Calculated properties

HSE06 predicts that the (11-20) facet of trigonal Cd2STe [P3m1, No. 156] (8.7 Å thick layer) has an ionization energy of 6.07 eV. r2SCAN gives a sheet of H2NiO2 [P-3m1] (2 layers) an ionization energy of 2.81 eV. HSE06@PBE predicts that the (11-20) facet of trigonal Ga2PAs [P3m1, No. 156] (5.9 Å thick layer) has an ionization energy of 5.84 eV. LDA gives the (001) facet of perovskite magnesium metagermanate (5.0 Å thick layer) an ionization energy of 6.37 eV. BLYP predicts that the (100) facet of tetragonal gallium niobate [I-4m2, No. 119] (7.6 Å thick layer) has an ionization energy of 6.95 eV. PBE+D3+SOC predicts that a nanosheet of trigonal Ga2TeSe [P3m1, No. 156] (3-layer-thick film) (remark: doubtful) has an ionization energy of 5.09 eV. PBE predicts that a nanosheet of sodium tetrachlorobismuthate has an ionization energy of 7.50 eV. HSE06 predicts that the (110) facet of tetragonal AlScN2 [P4/mmm, No. 123] (8.7 Å thick layer) has an ionization energy of 4.30 eV. vdW-DF-C09 predicts that the (100) surface of Cs2FI [P4/mbm] (8.7 Å film) has an ionization energy of 3.09 eV. PBEsol predicts that the (11-20) facet of trigonal TaSiC2 [P3m1, No. 156] (6.4 Å thick layer) has an ionization energy of 4.23 eV. RPBE gives the (10-10) facet of hexagonal CdMgSe2 [P6_3mc, No. 186] (7.5 Å thick layer) an ionization energy of 5.73 eV. WC gives the (110) facet of zinc-blende aluminum arsenide (10.0 Å thick layer) an ionization energy of 5.27 eV. Experiment gives AlAs (F-43m) an ionisation energy of 6 eV. PBE+rVV10L gives a sheet of In5GaTe5Se an ionization energy of 5.46 eV. LDA+U gives the (100) facet of tetragonal TiZrSr2O6 [I4/m, No. 87] (11.2 Å thick layer) an ionization energy of 6.18 eV. LDA gives the (11-20) facet of trigonal AlGa2N3 [P3m1, No. 156] (7.9 Å thick layer) an ionization energy of 5.84 eV. LAK gives a nanosheet of monoclinic MoSSe [Pm, No. 6] (layer number N = 1) (remark: doubtful) an ionization energy of 6.24 eV. PBEsol gives the (100) facet of orthorhombic Cd2PbS3 [Imm2, No. 44] (4.2 Å thick layer) an ionization energy of 5.60 eV. HSE06 predicts that the (11-20) facet of trigonal Bi2SrO6 [P-31m, No. 162] (8.4 Å thick layer) has an ionization energy of 8.13 eV. PBE gives a sheet of Sc4Se2Te3S (remark: doubtful) an ionization energy of 5.42 eV. PBEsol gives the (11-20) surface of CdZnSe2 [R3m] (8.3 Å film) an ionization energy of 5.73 eV. LDA gives the (11-20) facet of rhombohedral GaBAs2 [R3m, No. 160] (7.4 Å thick layer) an ionization energy of 5.11 eV. HSE06@PBE gives neutral antisite Se on the S sublattice in a sheet of WSSe (supercell of 36 atoms at an in-plane biaxial strain of -1%) (remark: doubtful) an ionization energy of 5.25 eV. PBEsol gives a (010) film of SnO2 (about 12 Å thick) an ionization energy of 7.30 eV. LAK predicts that the (100) surface of CaMnO3 [Pnma] (7.9 Å film) (remark: not the ground state) has an ionization energy of 6.26 eV. PBE gives the (11-20) facet of rhombohedral In2NP [R3m, No. 160] (7.6 Å thick layer) an ionization energy of 5.13 eV. PBE gives the (100) surface of Sc5AlN6 [C2/m] (9.4 Å film) an ionization energy of 3.26 eV. HSE06 predicts that a nanosheet of platinum disulfide has an ionization energy of 7.02 eV. PBEsol predicts that the (11-20) surface of CuPt-ordered Ga2AsSb [R3m] (8.3 Å film) has an ionization energy of 4.76 eV. r2SCAN predicts that the (0001) facet of corundum-type indium(III) oxide [R-3c, No. 167] (14.6 Å thick layer) has an ionization energy of 6.63 eV. When In2O3 (Ia-3) is measured, the ionisation energy is 8.15 eV. r2SCAN+rVV10 gives a sheet of As2Se3 [R-3m] (2 layers) an ionization energy of 5.28 eV. LDA gives a nanosheet of orthorhombic germanium monosulfide [Pnma, No. 62] (3-layer-thick film) an ionization energy of 5.12 eV. In experiments on GeS (orthorhombic layered, Pnma), the ionisation energy is 5.74 eV (XPS). r2SCAN+rVV10 predicts that the (11-20) facet of rhombohedral InKS2 [R-3m, No. 166] (7.8 Å thick layer) has an ionization energy of 5.48 eV.